InSb, neutral In vacancy defect, 32-site supercell, μ_Sb at the Sb-rich limit by PBEsol -> ΔEf 2.17 eV
ordered TiTa0.5Nb0.5Si4 (Cm), neutral Si vacancy defect (site 4 of 6), 24-atom simulation cell by PBEsol -> average nearest-neighbor outward relaxation at the defect site -0.016 Å, maximum host-atom displacement 0.190 Å
dhcp Al (P63/mmc), (10-10) surface, 4.9 Å film by PET-OMAD-S (machine-learned potential) -> E_surf 0.89 J m⁻² [experimental value: Al (fcc, Fm-3m): mean surface energy 1.1 J/m²]
Ge3Si3N8 (Imm2), Al substituting for Ge (4-fold site), 1 in 6 by LDA -> substitutional energy -0.74 eV
ZnMg2O3 (P-3m1), (10-10)-oriented surface, 10.4-Å-thick slab by PBEsol -> E_vac − E_CBM 3.89 eV
CdCaBr4, 2D form by PBE -> cell parameter a 4.169 Å, b 7.198 Å, mean nearest-neighbour (NN) spacing 2.845 Å, distance between the outermost atomic planes 3.183 Å, mean nearest-neighbour (NN) distance of calcium for a coordination number of 6 2.917 Å
rhombohedral AlBiO3, (11-20)-oriented surface, 10.7-Å-thick slab by r²SCAN -> E_vac − E_CBM 3.57 eV
post-perovskite MgNaF3 by PBEsol -> average volume per atom 11.0 Å^3/atom [experimental value: MgNaF3 (Pnma): volume 11.18 Å³/atom (293 K, diffraction)]
NbP (I4_1md), (110)-oriented surface, 7.0-Å-thick slab by rSCAN -> theoretical energy band gap 0.00 eV [experimental value: bulk NbP (I41md): band gap 0 eV (a metal, no gap)]
NiCo2Si6 (I4/mmm), neutral Si-on-Co antisite, 45-atom simulation cell by PBE -> DOS within ~0.4 eV of EF 0.226 states/eV per atom
MnP-type PtSi, (010)-oriented surface, 7.2-Å-thick slab by PBEsol -> E_surf 1.71 J m⁻²
BeNi3Al2 (Cmmm), (010) surface, 6.0 Å film by PBE -> E_surf 1.43 J m⁻²
ordered Mg0.5Zn0.5O (P4/mmm), (110)-oriented surface, 12.7-Å-thick slab by r²SCAN -> theoretical energy band gap 1.94 eV [experimental value: Mg0.5Zn0.5O (alloy): band gap 4.5 eV (film)]
KNaMg2F6 (P4/mmm), O substituting for F (2-fold site), 16.7% O by mBJ -> M_tot per cell 1 μ_B, maximum atom-resolved spin moment 0.903 μ_B
NiPtGeSi (Pmc2_1), (010)-oriented surface, 17.7-Å-thick slab by PBE -> work function 4.78 eV
3R-MoS2 (R3m), sheet, 3 layers by r²SCAN (remark: doubtful) -> electron effective mass m* 0.75 mₑ
BaN2 (C2/c), (010)-oriented surface, 4.4-Å-thick slab by PBEsol -> DOS within ~0.2 eV of EF 0.553 states/eV per atom
4H-Ge (P6_3/mmc), substitutional In impurity (site 2 of 2), 12.5% In doping by PBE -> cell parameter a 4.091 Å, c 13.94 Å, average nearest-neighbor distance at the 4-coordinate dopant site 2.678 Å, change in cell volume per atom 5.413 %
Bi2Mg2Sr (P-3m1), neutral Mg self-interstitial, 30-atom simulation cell by r²SCAN -> maximum host-atom displacement 0.081 Å
Al3CuPt (P3m1), neutral Pt vacancy defect, 30-atom simulation cell by PBE -> DOS within ~0.4 eV of EF 0.227 states/eV per atom
GeSi9 (Cm), Al substituting for Si (site 1 of 9), 1 in 27 by PBEsol -> cell parameter a 12.84 Å, b 3.859 Å, c 9.470 Å, average nearest-neighbor distance at the 4-coordinate dopant site 2.431 Å, change in cell volume per atom 0.831 %
TaB, slab model of the (001) surface, around 8 angstroms thick, outermost tantalum swapped out for molybdenum by RPBE -> work function 3.93 eV
TiZrN (Pmn2_1) by LDA -> DOS within ~0.2 eV of EF 0.508 states/eV per atom, Voigt–Reuss–Hill shear modulus 109.0 GPa, VRH Young's modulus 278.9 GPa
PtZrSi2 (Pmn2_1), (010)-oriented surface, 11.5-Å-thick slab by PBEsol -> work function 3.66 eV
Bi3Li2NaS6 (C2/m) by PBE -> ⟨ε∞⟩ 9.072, n_avg (long-wavelength limit, mean over directions) 3.012
B1 CdTe by LDA -> theoretical energy band gap 0.00 eV [experimental value: CdTe (β, F-43m): band gap 1.44 eV (300 K)]
Al2PAs (R3m), (11-20) surface, 6.0 Å film by revPBE+D3(BJ) (remark: doubtful: it includes the strain energy of another functional's geometry) -> E_surf 1.23 J m⁻²
ordered Ge0.5Si2.5N4 (Pm), neutral Si vacancy defect (site 4 of 5), 28-atom simulation cell by WC -> theoretical largest energy gap near the Fermi level 3.084 eV, theoretical energy separation between the highest filled and lowest empty states 0.000 eV
PtIr3 (Pmmn) by PBE -> DOS within ~0.2 eV of EF 1.051 states/eV per atom
alpha-quartz GeO2 (P3221), (0001) surface, 9.5 Å film by PBE -> E_surf 0.58 J m⁻²
IrLaSi3 (I4mm), (100)-oriented surface, 6.4-Å-thick slab by PBEsol (remark: doubtful: it includes the strain energy of another functional's geometry) -> E_surf 1.45 J m⁻²
In3Ta5 (Im-3m) by PBEsol -> average volume per atom 18.5 Å^3/atom